At the TM level, MnFe2Sn3 (No. 65) (remark: doubtful) shows a calculated energy gap of 0.0 eV.
At the EAM (force field) level, TaW6Al (No. 166) shows an incompressibility of 245 GPa.
According to HSE, chalcopyrite ZnSnAs2 has a calculated smallest direct gap of 0.703 eV. When it is measured, the band gap is 0.65 eV.
At the MACE-MPA-0+D3(BJ) (machine-learned potential) level, BaP2HfO6 (No. 148) (remark: doubtful: it relaxed to a cell whose proportions differ from the given one's by over 8%) shows a C44 of 37.27 GPa, a Poisson's ratio from the Hill-averaged bulk and shear moduli of 0.292, a polycrystalline longitudinal sound velocity of 4.866 km/s, a transverse elastic wave velocity in the polycrystal of 2.639 km/s and a ΘD (elastic) of 356.0 K.
According to HSE, Na2AuGaF6 (No. 12) ((100) biaxial strain, ε = +0.5%) has a volume per atom of 15 A^3/atom.
According to r²SCAN, BaAgIn6 (No. 123) has a density ρ of 6.976 g/cm^3, an average nearest-neighbor distance of 2.992 Å, an a-axis length of 4.997 Å, a lattice parameter c of 8.906 Å and a mean In-site bond distance (CN = 5) of 2.932 Å.
According to r²SCAN, Zr2Nb3CrN6 (P3m1) (spins ferromagnetic) has a formation energy of -1.3 eV per atom.
According to GGA-PBEsol, Mo2WIr3AlGe2 (No. 6) has a volume per atom of 15 A^3/atom.
At the BLYP level, Sn3HfO8 (No. 21) (remark: doubtful) shows a hole eff. mass (directional harmonic avg.) of 2.963 m_0.
At the PBEsol+D3 level, C12H16CdN2Te8 (No. 12) (remark: doubtful: it includes the strain energy of another functional's geometry) shows a formation energy of 0.2 eV per atom.
According to GGA-PBEsol, Al2TeO6 (No. 162) has a volume per atom of 9 A^3/atom.
At the WC level, Zr6OsNi (No. 139) shows a N(E) within ~0.2 eV of EF of 1.000 states/eV per atom.
According to PET-MAD-S 1.6 (machine-learned potential), HfPd9Si2 (P4/mmm) has a lowest zone-center optical phonon frequency (negative if imaginary) of 24.13 cm-1.
According to DFT-LDA, MoP2 (C2/m) (+2.4% uniaxial strain along [001]) has a N(E) within ~0.2 eV of EF of 0.213 states/eV per atom, a strain energy of 8.119 meV atom⁻¹ and a σ (uniaxial, tension positive) of 7.681 GPa.
According to r²SCAN+D3(BJ), C8H6O2 (P21/c) (remark: doubtful: the cell may not be fully relaxed) has an incompressibility of 9 GPa.
According to GGA-PBEsol, CoPd5 (No. 65) (↑↑ spin arrangement) has a maximum site-projected spin moment of 2.111 μB, a N(E) within ~0.4 eV of EF of 1.365 states/eV per atom and a spin polarization around the Fermi energy of -46.00 %.
According to HSE06+BSE, ScHfTaO6 (P-31c) has an exciton binding energy (lowest direct state) of 0.609 eV, a spectral position of the lowest-energy bright exciton of 4.798 eV and a 589 nm refractive index with excitonic contributions included of 2.250.
According to OFR2, PtPdNiGa (No. 47) has a formation energy of -0.4 eV per atom.
At the r²SCAN level, In5AlP4As2 (No. 156) ((11-20) biaxial strain, ε = +1%) shows a strain energy of 2.144 meV atom⁻¹ and a mean in-plane stress σ∥ (positive = tensile) of 1.325 GPa.
According to r²SCANh, CBrAs (R3m) (-1.5% biaxial strain in the (0001) plane) has a calculated smallest direct gap of 3.967 eV.
At the r²SCAN+D3(BJ) level, HfZr2TiTe8 (P2/m) (at 4 GPa) shows a volume per atom of 27 A^3/atom.
At the N12 level, CuSn2Sb3 (No. 9) shows a N(E) within ~0.4 eV of EF of 0.164 states/eV per atom.
At the r²SCAN level, ZrCo2Sb (P63/mmc) shows a N(E) within ~0.2 eV of EF of 0.852 states/eV per atom, a VRH shear modulus G of 83.85 GPa, a Young's modulus E in the Hill approximation of 217.1 GPa, a C11 of 308.9 GPa, a C12 of 140.2 GPa and a C13 of 111.4 GPa.
At the SevenNet-l3i5 (machine-learned potential) level, IrPd7 (No. 225) shows a formation energy of 0.1 eV per atom.
According to PET-OMAD-S (machine-learned potential), YScCS (P63mc) (remark: without LO-TO splitting) has an ω_max(Γ) of 569 cm-1.
At the LAK level, L12 TaCo3 (Pm-3m) (+3% uniaxial strain along [111]) shows a calculated energy gap of 0.0 eV.
At the rVV10 level, C52H46O4 (P-1) (remark: doubtful: the cell isn't fully relaxed) shows a hole eff. mass (directional harmonic avg.) of 2.377 m_0.
At the PBEsol+D3(BJ) level, AlTeS (No. 14) (fixed InTeS cell) shows a calculated energy gap of 0.0 eV.
At the HSE level, HgGaF5 (No. 71) shows a calculated smallest direct gap of 4.072 eV.
According to HSE, V5Pt (C2/m) has a ΘD (elastic) of 418.2 K.
According to MACE-MPA-0 (machine-learned potential), La2Rh4PtBi3 (No. 115) has an incompressibility of 92 GPa.
According to TASK, vacancy-ordered double perovskite Rb2SeBr6 (-2.4% uniaxial strain parallel to [111]) has a hole eff. mass (directional harmonic avg.) of 2.135 m_0.